Simulation summary

Ag [R-3m] by SCC-DFTB (tight binding) -> volume 19.3 Å³ per atom [experimental value: Ag (Fm-3m): volume 17.06 Å³/atom (diffraction)]
HfSi4Ti [Pm] by DFT (PBEsol) -> volume 14.9 Å³ per atom
MgO8SnZn6 [Cm] by MACE-MPA-0 (machine-learned potential) -> volume 13.1 Å³ per atom
InP by PET-MAD-S 1.6+D3(BJ) (machine-learned potential) -> volume 25.4 Å³ per atom [experimental value: volume 25.27 Å³/atom (diffraction)]
In3Ni2 [P-3m1] by DFT-LDA -> volume 16.8 Å³ per atom [experimental value: volume 17.65 Å³/atom (diffraction)]
rock-salt ILi by DFT (PBEsol) -> volume 25.7 Å³ per atom [experimental value: volume 27.00 Å³/atom (diffraction)]
Mn2Sb [P4/nmm] by MACE-MPA-0 (machine-learned potential) (remark: not the ground state) -> volume 16.7 Å³ per atom [experimental value: volume 18.17 Å³/atom (diffraction)]
GeO7SiY2 [Cm] by MACE-MPA-0 (machine-learned potential) -> volume 14.0 Å³ per atom